{"compound": "ZrS", "space_group": "P4/nmm, #129", "system": "-0.8% isotropic strain within the (110) plane", "method": "rSCAN", "V/N [Å3/atom]": 17.7, "measured": "unstrained ZrS (P4/nmm): volume 19.88 Å³/atom (diffraction)"}
{"compound": "TiNbSe₄", "space_group": "P2/m, #10", "method": "optB88-vdW", "V/N [Å3/atom]": 22.6}
{"compound": "RbKPtC₂", "space_group": "P3m1, #156", "method": "r2SCAN", "V/N [Å3/atom]": 25.1}
{"compound": "CdCN2", "space_group": "R-3m", "method": "r2SCAN", "a-axis length [Å]": 3.556, "cell parameter along the c axis [Å]": 14.58, "ρ_calc [g/cm³]": 4.754, "avg. NN distance r_NN [Å]": 1.517, "measured": "a = 3.532, c = 14.555 Å (diffraction)"}
{"compound": "Ti₂WMoS₂Se₆", "space_group": "Pmm2, #25", "method": "r²SCAN+D3(BJ)", "E_f [eV/atom]": -0.93}
{"compound": "WPt₂Ni", "space_group": "Pmmm, #47", "method": "LDA", "electronic density of states near the Fermi level (within about 0.2 eV) [states/eV per atom]": 0.680, "avg. Fermi velocity v_F [10⁵ m/s]": 4.956}
{"compound": "MnFePdGa", "space_group": "F4̄3m, #216", "method": "PBEsol", "ρ_calc [g/cm³]": 9.426, "avg. NN distance r_NN [Å]": 2.541, "a-axis length [Å]": 5.869, "mean Pd-site bond distance (CN = 8) [Å]": 2.541}
{"compound": "In4GaAsSb4", "space_group": "Imm2", "method": "PET-OMat-S (machine-learned potential)", "lowest zone-centre optic mode frequency (negative when imaginary) [cm^-1]": 32.59, "directionally averaged lattice thermal conductivity κ_L at 300 K [W m-1 K-1]": 7.796, "isotopically pure lattice thermal conductivity κ_pure at 300 K, averaged over x, y and z [W m-1 K-1]": 7.827}
{"compound": "FrRbAg₂Te₂", "space_group": "P3̄m1, #164", "method": "PBEsol", "elastic-constant Debye temperature T_D [K]": 158.7}
{"compound": "TlClBr₂", "space_group": "P1, #1", "method": "PET-MAD-S 1.6+D3(BJ) (machine-learned potential)", "V/N [Å3/atom]": 31.1}
{"compound": "ordered BeS₀.₅Se₀.₅", "space_group": "P4̄m2, #115", "system": "at 4.5 GPa", "method": "PBEsol", "V/N [Å3/atom]": 14.8}
{"compound": "Mg₂Hg₂SeTe₃", "space_group": "P4̄m2, #115", "method": "HSE06", "V/N [Å3/atom]": 33.0}
{"compound": "BaKAuF6", "space_group": "C2", "system": "on the lattice of BaAgAuF6", "method": "HSE06", "remark": "doubtful: this method may have relaxed the cell to another structure than the given one; without LO-TO splitting", "top zone-centre optical mode [cm^-1]": 647}
{"compound": "HPbSeBr", "space_group": "C2/m", "method": "rVV10", "V/N [Å3/atom]": 26.1}
{"compound": "W₃Pt₆CoCu₂", "space_group": "Cmmm, #65", "method": "SevenNet-l3i5 (machine-learned potential)", "incompressibility [GPa]": 238}
{"compound": "ordered Hf₀.₂Zr₀.₈S₂", "space_group": "C2/m, #12", "method": "evGW0@PBEsol", "calculated electronic band gap [eV]": 1.87}
{"compound": "Rh₂CuGe", "space_group": "P4/mmm, #123", "method": "PET-OMat-S (machine-learned potential)", "lowest zone-centre optic mode frequency (negative when imaginary) [cm^-1]": 70.61}
{"compound": "CsRbPb2I6", "space_group": "Pmn21", "method": "PBEsol", "V/N [Å3/atom]": 42.8}
{"compound": "MnPt₅", "space_group": "Cmmm, #65", "method": "HSE06", "electronic density of states near the Fermi level (within about 0.2 eV) [states/eV per atom]": 0.458, "spin polarization around the Fermi energy [%]": 14.32, "Voigt–Reuss–Hill shear modulus [GPa]": 94.07, "isotropic Young's modulus in the Voigt–Reuss–Hill (VRH) scheme [GPa]": 248.8, "highest spin moment of any atom [μB]": 4.357, "Poisson's ratio (Voigt–Reuss–Hill average)": 0.322}
{"compound": "RbCl", "space_group": "R3m, #160", "method": "PET-OMAD-S (machine-learned potential)", "elastic-constant Debye temperature T_D [K]": 159.7, "measured": "RbCl (NaCl structure, Fm-3m): Debye temperature 169 K (298 K, from elastic constants, from room-temperature elastic constants)"}
{"compound": "LaAgAs", "space_group": "P6₃/mmc, #194", "method": "PET-MAD-S 1.6 (machine-learned potential)", "lowest zone-centre optic mode frequency (negative when imaginary) [cm^-1]": 49.98}
{"compound": "NaCuC₂", "space_group": "P4/mmm, #123", "system": "uniaxial [100] strain of +1%", "method": "PBEsol", "V/N [Å3/atom]": 17.1}
{"compound": "SrRh₂As₂", "space_group": "I4/mmm, #139", "system": "uniaxial [001] strain of +2.4%", "method": "OFR2", "electronic density of states near the Fermi level (within about 0.2 eV) [states/eV per atom]": 0.556, "E_strain [meV per atom]": 1.364, "σ_uniaxial (tensile > 0) [GPa]": 1.387}
{"compound": "In₄BAs₃Sb₂", "space_group": "Cm, #8", "method": "PBEsol", "lowest zone-centre optic mode frequency (negative when imaginary) [cm^-1]": 31.99}
{"compound": "HfIrAuIn", "space_group": "F4̄3m, #216", "method": "rMS-RPBEl", "electronic density of states near the Fermi level (within about 0.2 eV) [states/eV per atom]": 0.531, "avg. Fermi velocity v_F [10⁵ m/s]": 5.553}
{"compound": "Sr₂FeAgO₆", "space_group": "R3̄, #148", "method": "PBEsol", "remark": "without LO-TO splitting", "top zone-centre optical mode [cm^-1]": 602}
{"compound": "perovskite CdSnO₃", "method": "r2SCAN", "E_f [eV/atom]": -1.64}
{"compound": "ordered Zn₀.₇₅Hg₀.₂₅Se", "space_group": "Amm2, #38", "method": "evGW0@PBEsol", "calculated electronic band gap [eV]": 1.42}
{"compound": "Sr₂AlVO₆", "space_group": "Fm3̄m, #225", "method": "LDA", "lowest zone-centre optic mode frequency (negative when imaginary) [cm^-1]": 116.8}
{"compound": "VTe₂", "space_group": "R3m, #160", "system": "using the TaTe₂ cell parameters", "method": "HSE06", "calculated electronic band gap [eV]": 0.00}
{"compound": "CaMnCl6", "space_group": "C2", "method": "r²SCAN+rVV10", "V/N [Å3/atom]": 25.7}
{"compound": "Ba₂Ag₅SbSe₅S", "space_group": "Cm, #8", "method": "SevenNet-0 (machine-learned potential)", "E_f [eV/atom]": -0.71}